Calculated properties

Compound, Symmetry, System, experiment, Theory, Remark, Result
InGaS3, "R3c, #161", +1.5% biaxial strain in the (0001) plane, unstrained InGaS3 (P61): band gap 2.73 eV (imaging spectroscopic ellipsometry), SCAN, -, calculated band gap 0.60 eV
Mg3Cd3Zn2S8, "C2/m, #12", -, -, vdW-DF-cx, -, volume 18.3 Å³ per atom
Sr2TaSnO6, "P4/mmm, #123", -, -, MACE-MPA-0 (machine-learned potential), -, shear modulus (Hill average) 68.97 GPa; Young's modulus (Hill average) 165.8 GPa; elastic constant C11 235.5 GPa; elastic constant C12 40.11 GPa; elastic constant C13 28.33 GPa; elastic constant C33 179.5 GPa
GaAlB2As4, "Pmm2, #25", -, -, rev-vdW-DF2, doubtful, density of states within about 0.2 eV of the Fermi level 0.367 states/eV per atom
YAlO3, "R32, #155", -, -, r2SCAN, without LO-TO splitting, highest zone-center phonon frequency 716 cm⁻¹
face-centered cubic Ir, -, -, "shear modulus 210 GPa (fcc, 298 K, annealed), Young's modulus 524 GPa (fcc), C11 580 GPa (single crystal, 300 K), C12 242 GPa (single crystal, 300 K)", LDA, -, density of states within about 0.2 eV of the Fermi level 0.879 states/eV per atom; mean Fermi velocity 8.157 10⁵ m/s; shear modulus (Hill average) 248.7 GPa; Young's modulus (Hill average) 619.7 GPa; elastic constant C11 667.1 GPa; elastic constant C12 276.4 GPa
Ge2BiSbTe5, "R3m, #160", -, -, LDA, -, volume 29.8 Å³ per atom
rutile SnO2, -, -, band gap 3.5 eV (approximate), LDA, -, calculated band gap 1.30 eV